First-principles data

Calculations on orthorhombic Ag-Al compound Ag3Al5 in No. 35 with SOGGA yield a ΔEf of 0.0 eV atom⁻¹.
With DFT-PBEsol, we obtain for tetragonal MgIn2GeN4 in No. 121 (remark: doubtful) an ε∞ (isotropic average) of 6.898 and an orientationally averaged refractive index in the long-wavelength limit of 2.626.
With DFT-HSE06, we obtain for CsCl-type iron monosilicide (+2% (110) biaxial strain, out-of-plane dimension fixed) (remark: doubtful: the average over energy may be far from the value at the Fermi level itself, and can even change the other way) a density of states N(E) averaged over approximately EF ± 0.2 eV of 0.050 states/eV per atom.
With DFT-r2SCAN, we obtain for tetragonal magnesium zinc nitride Mg2ZnN2 in No. 139 ((100) biaxial strain, ε = -2.4%) a calculated energy band gap of 0.4 eV.
With DFT-PBEsol, we obtain for Ta4Rh3Au5 in Cm a density of states N(E) averaged over approximately EF ± 0.4 eV of 0.707 states/eV per atom, a Hill-averaged shear modulus GH of 66.45 GPa, a Hill Young's modulus EH of 181.6 GPa, a highest Γ-point phonon frequency of the simulation cell of 199.1 cm-1, an enthalpy of mixing ΔH_mix from the Cmcm end members TaRh2 and TaAu2 of 20.04 meV/atom and a Poisson's ratio (Hill) of 0.366.
Calculations on tetragonal SrClI in No. 129 with evGW0@r2SCAN yield a calculated energy band gap of 6.4 eV.
With DFT-r2SCAN, we obtain for Ge2SiC in Pmm2 (+1.5% biaxial strain in the (001) plane) (remark: doubtful: the k-mesh, or the interpolation on it, may be too coarse) an E_strained − E_unstrained of 4.639 meV/atom and a mean in-plane stress σ∥ (positive = tensile) of 3.036 GPa.
Experimentally, CdSnF6 (R-3) has a volume of 15.06 Å³/atom (diffraction). Calculations on cubic cadmium tin fluoride CdSnF6 in No. 225 with PBEsol+D3(BJ)-ATM yield a volume of 18 A^3/atom.
Calculations on rhombohedral ordered Mg0.8Cd0.2S in No. 160 with DFT-r2SCAN yield a ΔEf of -1.5 eV atom⁻¹.
In the lab, PdSe2 (orthorhombic puckered pentagonal layered, Pbca) at ambient pressure shows a highest zone-centre phonon of 271.5 cm⁻¹ (300 K, Raman). With DFT-HSE06, we obtain for 1T-palladium diselenide (at 15 GPa) (remark: without LO-TO splitting) a highest-frequency Γ mode without LO–TO splitting of 266 cm-1.
Calculations on cubic Y-Hf-Ir-Zn compound YHfIrZn in No. 216 with DFT (LDA) yield a density of states N(E) averaged over approximately EF ± 0.2 eV of 0.625 states/eV per atom and a Fermi velocity averaged over the Fermi surface of 3.447 10⁵ m/s.
With DFT (LDA), we obtain for Ir2InGa in P4/mmm a density of states N(E) averaged over approximately EF ± 0.2 eV of 0.304 states/eV per atom, a Hill-averaged shear modulus GH of 81.59 GPa, a Hill Young's modulus EH of 218.4 GPa, a c11 of 372.4 GPa, a c12 of 122.1 GPa and a c13 of 185.2 GPa.